TlC3ON3 (C2/c): theory against experiment

Volume. Calculations give 15.96 Å³/atom with r²SCAN. Measurements give 16.21 Å³/atom (293 K, diffraction).